Computed values

## cubic GaAl3Cu4Ir4Zr4 in P-43m
DFT (PBEsol) results
E_form: -0.6 eV/atom

## monoclinic Mo2WGe3Si3 in Cm, Vac_Mo^{0} defect (next to 6 Ge and 4 Si), 27-atom supercell, elemental reference states
DFT (PBEsol) results
formation enthalpy: 2.9 eV

## tetragonal ordered Si0.5Sn0.5 in P4_322, (001) surface, hydrogen-terminated film, 11.9 Å thick
hybrid DFT (HSE06) results
ionization potential (IP): 5.1 eV

## CsHgFCl2 in P21/m, (010) surface, 9.0 Å film
hybrid DFT (HSE06) results
remark: doubtful: the cells may differ in a second way, such as a distortion that only some of them made, so their differences needn't come from the stated change
calculated band-gap energy: 3.9 eV

## Cu2HgGeS2Se2 in P1
hybrid DFT (HSE06) results
calculated band-gap energy: 0.8 eV

## tetragonal InNi2Pu2 in P4/mbm, (100) surface, film 3.5 angstroms in thickness
DFT (r2SCAN) results
remark: not the ground state
calculated band-gap energy: 0.0 eV

## rhombohedral TiKS2 in R3m, Vac_K^{0} defect, supercell size: 28 atoms
vdW-DF3-opt1 results
density of electronic states g(E) within roughly 0.4 eV on either side of the Fermi level: 0.674 states/eV per atom

## orthorhombic ordered HfS0.5Se1.5 in Pmn2_1
HISS results
calculated band-gap energy: 1.6 eV
observed: HfS0.5Se1.5 (alloy, P-3m1): band gap = 1.35 eV (300 K, optical absorption edge)

## orthorhombic ordered Cd0.5Hg0.5Te in Pnma, (001) surface, film 18.0 angstroms in thickness
DFT (PBEsol) results
nearest-neighbor distance averaged over all atoms: 2.768 Å
separation of the film's two opposite outermost atomic planes: 15.28 Å
smallest interatomic separation: 2.724 Å

## α-BaZrP2O8 in C2/m, F substituting for O (site 3 of 3), 1 in 24
r2SCAN50 results
calculated largest gap near EF: 5.126 eV
calculated HOMO-LUMO energy gap ΔEHL: 4.784 eV
net spin magnetisation per cell: 1 μ_B
largest local spin magnetic moment μ_spin: 0.480 μ_B

## YCoSi in P4/nmm, (100) surface, 7.8 Å film
hybrid DFT (HSE06) results
density of electronic states g(E) within roughly 0.2 eV on either side of the Fermi level: 0.312 states/eV per atom

## MgY2S3 in I4/mmm, (001) surface, 8.2 Å film
MACE-MPA-0 (machine-learned potential) results
surface formation energy: 0.5 J m⁻²